SmS (Fm-3m): calculated and measured properties

Bulk modulus. Calculations give 84.9 GPa with PET-OMat, Reuss's bound at 300 K, on a structure that the potential relaxed and DFT didn't and 102 GPa with DFT-PBEsol. Experiment gives 47.6 GPa (X-ray) and 47 GPa (cubic).

Highest zone-center phonon (calculated without LO-TO splitting). Calculations give 223.4 cm⁻¹ with MACE-MPA-0 (machine-learned potential) and 238.8 cm⁻¹ with DFT-PBEsol. Measurements give 185.5 cm⁻¹ (black (divalent) phase, single crystal, 295 K, infrared reflectivity).

Shear modulus. Calculations give 44 GPa with DFT-PBEsol. Measurements give 36.5 GPa (NaCl type, polycrystal).